First-principles data

Ag2Se (space group Pnma), (010) surface, 9.6 Å film by PBEsol+D3(BJ) => ionization energy 5.3 eV
rhombohedral Nb2O3 (10-11) surface (space group #148), 12.5 Å film by r2SCAN+D3(BJ)-ATM => theoretical band gap 0.5 eV
tetragonal Ni3Ta2 (110) surface (space group #129), 8.9 Å film by HSE06 hybrid DFT => theoretical band gap 0.0 eV
Ni2SbZr2, (100) thin film, about 10 Å thick (on the ordered crystal's own axes) by DFT (PBEsol) => lattice constant a 3.624 Å, lattice constant b 6.800 Å, mean distance to the nearest neighbour 2.539 Å, height between the outermost atoms 8.597 Å
tetragonal MoPt (101) surface (space group #123), 9.0 Å film by MACE-MPA-0 (machine-learned potential) => surface energy 1.9 J/m²
rhombohedral CaCrF6 (space group #148), neutral calcium monovacancy, 32-atom cell by r2SCAN meta-GGA => net spin moment of the cell 6 μB, largest spin moment on one atom 1.722 μB
monoclinic NbO4Y, sulfur substituting for oxygen (3-fold site), 1 in 16 by HSE06 hybrid DFT => theoretical widest gap near the Fermi level 3.837 eV, theoretical gap between filled and empty levels 3.837 eV; vs experimental value: undoped NbO4Y (monoclinic fergusonite, C2/c): band gap = 4.56 eV (powder, 300 K, diffuse reflectance)
monoclinic As2SSc4Se (space group #10), neutral scandium monovacancy (next to 3 As, 2 S and 1 Se), 32-atom cell, from the pure elements by DFT (PBEsol) => formation energy 2.6 eV
Co2Pt4Ni3 (space group C2/m) by DFT (PBEsol) => mean distance from Co to its 12 nearest neighbours 2.613 Å
rhombohedral Lu4O14TiZr3 (space group #166) by DFT (PBEsol) => formation energy -3.4 eV per atom
triclinic Br2I2Zr (space group #2), neutral bromine monovacancy, 30-atom cell by rVV10 (remark: doubtful: it relaxed to a cell whose proportions differ from the given one's by over 8%) => net spin moment of the cell 1 μB, largest spin moment on one atom 0.295 μB
cubic CrCs2F6Na (110) surface (space group #225), 9.2 Å film by DFT (PBEsol) => electron affinity 2.7 eV
monoclinic BrClZr (space group #11), atomically thin sheet, 2 layers by r2SCAN+D3(BJ)-ATM => electron affinity 4.0 eV
tetragonal GaIr2Zn (space group #123), neutral gallium monovacancy, 32-atom cell by HSE06 hybrid DFT => density of states within about 0.4 eV of the Fermi level 0.257 states/eV per atom
tetragonal In2NbNi12V (space group #139) by r2SCAN meta-GGA => density 9.300 g/cm³, mean distance to the nearest neighbour 2.501 Å, lattice constant a 5.154 Å, lattice constant c 14.49 Å, mean distance from V to its 12 nearest neighbours 2.502 Å, mean distance from Nb to its 12 nearest neighbours 2.546 Å
Fe3Ge2 (space group R-3m), (10-11) surface, 16.7 Å film by MACE-MPA-0 (machine-learned potential) => surface energy 1.3 J/m²
AlC3Cr2Ti2 MAX phase by AM05 (remark: doubtful: it includes the strain energy of another functional's geometry) => formation energy -0.6 eV per atom
monoclinic Cd4S3Se (010) surface (space group #12), 9.6 Å film by BEEF-vdW => theoretical band gap 0.0 eV
orthorhombic C3MoTi2 (001) surface (space group #62), 4.6 Å film by DFT-LDA => work function 4.5 eV
tetragonal CuO6RuSr2 (space group #87) by r2SCAN meta-GGA (remark: doubtful: it relaxed to a cell whose proportions differ from the given one's by over 8%) => density of states within about 0.2 eV of the Fermi level 0.458 states/eV per atom, spin polarisation near the Fermi level 48.46 %, shear modulus (Hill average) 52.20 GPa, Young's modulus (Hill average) 140.6 GPa, elastic constant C11 257.9 GPa, elastic constant C12 86.59 GPa
monoclinic O2Ti (space group #15) by r2SCAN meta-GGA => electron effective mass 1.49 electron masses; vs experimental value: O2Ti (anatase, I41/amd): electron mass = 1 m_e (single crystal)
orthorhombic Al5AsPSb3 (space group #44) by PET-MAD-S 1.6 (machine-learned potential) => formation energy -0.4 eV per atom
Np4As3P (space group Im-3m) by LDA+SOC (remark: doubtful: it includes the strain energy of another functional's geometry) => energy of mixing from NpAs and NpP in the Pm-3m structure 13.06 meV/atom
orthorhombic Te5Zr (space group #63), palladium substituting for zirconium, 16.7% Pd by HSE06 hybrid DFT => theoretical gap between filled and empty levels 0.000 eV
ZnRhF6 (space group R-3), (10-10) surface, 5.8 Å film by HSE06 hybrid DFT => largest spin moment on one atom 0.616 μB
orthorhombic Al5Co2NiPtRu (space group #38) by PET-OMat-S (machine-learned potential) => transverse speed of sound in a polycrystal 3.130 km/s, elastic Debye temperature 445.5 K
tetragonal AuCu8 (101) surface (space group #139), 9.9 Å film by r2SCAN meta-GGA => density of states within about 0.2 eV of the Fermi level 0.319 states/eV per atom
orthorhombic Mo2S8VZr (space group #44), indium substituting for molybdenum, 1 in 4 by PBEsol+DMFT => largest lasting moment of a d shell in the paramagnet 0.883 μB, largest instantaneous moment of a d shell 1.898 μB
Ti4Zn2AlGa5 (space group Cm) by HSE12s => volume 15 Å³ per atom
monoclinic Cd2SSe (space group #6), neutral selenium monovacancy (site 2 of 3), 24-atom cell, from the pure elements by r2SCAN meta-GGA => formation energy 3.0 eV
rhombohedral Te8Ti3Zr (space group #166), atomically thin sheet, 1 layer by DFT-LDA => cleavage energy 0.2 J/m²
Hf4NbN4 (space group I4/m) by DFT (PBEsol) => density of states within about 0.2 eV of the Fermi level 0.324 states/eV per atom, shear modulus (Hill average) 149.9 GPa, Young's modulus (Hill average) 376.1 GPa, elastic constant C11 487.6 GPa, elastic constant C12 179.4 GPa, elastic constant C13 111.8 GPa